We ran r²SCAN on Ag15Hg2Al15O32 (R-3m, No. 166) and found that its average volume per atom is 11.3 A^3/atom.
When Sn2GeI6 (Fddd, No. 70) is calculated with r2SCAN+rVV10, the average volume per atom is 39.7 A^3/atom.
We ran r²SCAN on TmHfN2 (I41/amd, No. 141) and found that its average volume per atom is 12.4 A^3/atom.
We ran r²SCAN on ScCoSb (F-43m, No. 216) and found that its average volume per atom is 18.9 A^3/atom.
We ran r²SCAN on Pd5SnP (P4/mmm, No. 123) and found that its average volume per atom is 15.6 A^3/atom.
When TaNb8C3P5SBr (R3m) is calculated with r2SCAN+D4, the average volume per atom is 15.2 A^3/atom.
When TiO2 (I4/mmm, No. 139) is calculated with HSE, the average volume per atom is 11.8 A^3/atom. Experimentally, TiO2 (P42/mnm) has a volume of 10.41 Å³/atom (diffraction).
We ran r2SCAN+rVV10 on PdPt3Sn4S4 (Pca21, No. 29) and found that its average volume per atom is 19.3 A^3/atom.
When Ba2Pt3 (Cmce) is calculated with r2SCAN+rVV10, the average volume per atom is 24.8 A^3/atom.
When Al2Cr3O12 (R-3, No. 148) is calculated with r2SCANh, the average volume per atom is 13.8 A^3/atom.
We ran r²SCAN on AlTi6O3 (P-3m1, No. 164) and found that its average volume per atom is 12.5 A^3/atom.
When Ni5MnO6 (C2/m, No. 12) is calculated with r2SCAN+U, the average volume per atom is 9.4 A^3/atom.
We ran r²SCAN on Sc11Tl2B20 (P-6m2) and found that its average volume per atom is 11.3 A^3/atom.
When Li2PbZnS4 (I-4, No. 82) is calculated with r2SCAN+rVV10, the average volume per atom is 21.6 A^3/atom.
We ran r²SCAN on TiAl2Si (I-4m2) and found that its average volume per atom is 14.6 A^3/atom.
When Sr3Cu2Al2O5Se2 (I4/mmm) is calculated with r²SCAN, the average volume per atom is 14.4 A^3/atom.
We ran r²SCAN on Dy3Os (Pnma, No. 62) and found that its average volume per atom is 26.3 A^3/atom.
We ran r2SCAN+rVV10 on GaCr14Te28 (P-3, No. 147) and found that its average volume per atom is 26.0 A^3/atom.
We ran r²SCAN on Th2P2Te (Pnma, No. 62) and found that its average volume per atom is 26.9 A^3/atom.
When CaZnAsF (P4/nmm) is calculated with r²SCAN, the average volume per atom is 17.3 A^3/atom.
We ran r²SCAN on Sr2MgTeO6 (R-3, No. 148) and found that its average volume per atom is 12.4 A^3/atom.
We ran revTPSS on IrPt (C2/m) and found that its average volume per atom is 14.5 A^3/atom.
When MgAgIn (F-43m) is calculated with r²SCAN, the average volume per atom is 22.8 A^3/atom.
We ran r²SCAN on YbWO4 (Pbcn, No. 60) and found that its average volume per atom is 13.2 A^3/atom.